According to PBEsol, a 2D sheet of Hg₆TeS₃Se₂ (remark: doubtful: the gap is so narrow that the bands may be inverted) has an electron band mass of 0.21 m0.
According to vdW-DF3-opt1, Au₂In₂Sb [P3̄m1] (-2% biaxial strain in the (0001) plane) (remark: doubtful) has a density of electronic states g(E) within roughly 0.2 eV on either side of the Fermi level of 0.370 states/eV per atom.
At the MS-B86bl level, Nb₃Ru₅Ni₄ [Pmmm] (-1% biaxial strain in the (100) plane) shows a density of electronic states g(E) within roughly 0.4 eV on either side of the Fermi level of 0.752 states/eV per atom.
According to SevenNet-l3i5 (machine-learned potential), MoCoB2 [Pnma] has a mean atomic volume of 9 Å^3/atom.
According to r2SCAN, CoSnF₆ [I4/m] (spins ferromagnetic) has a highest spin moment of any atom of 2.689 μ_B.
According to v2-sregTM, Ga₃BN₃P [Cm] (at 9 GPa) has a calculated E_gap of 0.0 eV.
At the MACE-MPA-0 (machine-learned potential) level, alpha-Si3N4 [P31c] (+5.4% shear strain between [0001] and [11-20]) shows an E_strained − E_unstrained of 12.12 meV atom⁻¹ and a shearing stress (τ) of 6.792 GPa.
At the r²SCAN+rVV10 level, V₂MoS₂Se₄ [P3m1] shows a highest spin moment of any atom of 1.095 μ_B and a median optical transition energy of 3.153 eV.
At the PBEsol level, Rh2Al3 [Fddd] shows a mean atomic volume of 14 Å^3/atom.
According to r²SCAN+SOC, Sr2Au2Bi [Cmmm] has a mean atomic volume of 29 Å^3/atom.
At the rVV10 level, CBrAs [R3m] (-1.5% biaxial strain in the (0001) plane) shows a mean atomic volume of 28 Å^3/atom.
At the PBEsol level, PbFe₂Cl₆ [P3̄1m] shows an E_form of -0.8 eV per atom.
At the LDA level, SrRh₂SiGe [I4mm] (remark: doubtful: it includes the strain energy of another functional's geometry) shows an E_form of -0.9 eV per atom.
At the HSE06 level, Sr2LuRuO6 [P4/mmm] (remark: not the ground state) shows a highest spin moment of any atom of 2.022 μ_B. In experiments on Sr2LuRuO6 (P21/c), the ordered moment is 2.1 μB (powder, for Ru, neutron diffraction).
According to PBEsol+DMFT, ZrCr₂Se₈ [P3̄m1] has a maximum dynamically screened moment of a d shell in the paramagnetic state of 0.164 μ_B, a largest instantaneous d-shell magnetic moment of 1.945 μ_B and an effective mass enhancement of 1.129.
According to r2SCAN, PbMgSe₂ [C2/m] has a D_calc of 6.449 g/cc, an average distance from each atom to its closest neighbor of 2.846 Å, a unit-cell parameter a of 13.63 Å, a lattice constant b of 4.106 Å, a unit-cell parameter c of 7.297 Å and an angle β between the conventional lattice vectors a and c of 100.8 °.
According to PBEsol, PuSn₂ [Cmmm] has a net spin moment of 0.0 μB/atom.
According to vdW-DF-C09, LaIrPdSb₂ [P4/nmm] (-1.5% uniaxial strain along [001]) has a density of electronic states g(E) within roughly 0.2 eV on either side of the Fermi level of 0.423 states/eV per atom.
At the PBEsol level, V₂Pt₃ [Immm] shows a mean atomic volume of 14 Å^3/atom.
At the SevenNet-0+D3(BJ) (machine-learned potential) level, C₅H₅NO₃ [Pnma] (at 1 GPa) (remark: without LO-TO splitting) shows a top zone-centre optical mode of 3284 1/cm.
According to PBEsol, InB₄PSb₄ [I4̄] has a mean atomic volume of 19 Å^3/atom.
According to HSE06, ScPb₂TaO₆ [P4/mbm] (-3% uniaxial strain along [100]) has a calculated direct gap Eg,dir of 2.878 eV, an E_strained − E_unstrained of 9.159 meV atom⁻¹ and a uniaxial stress σ (positive in tension) of -7.132 GPa.
At the HISS+SOC level, Hg₂Sn₂Se₃Te [Amm2] shows a calculated E_gap of 0.0 eV.
According to HSE06, HfTiGe [P4/nmm] (+3% biaxial strain in the (110) plane) has a density of electronic states g(E) within roughly 0.2 eV on either side of the Fermi level of 0.497 states/eV per atom.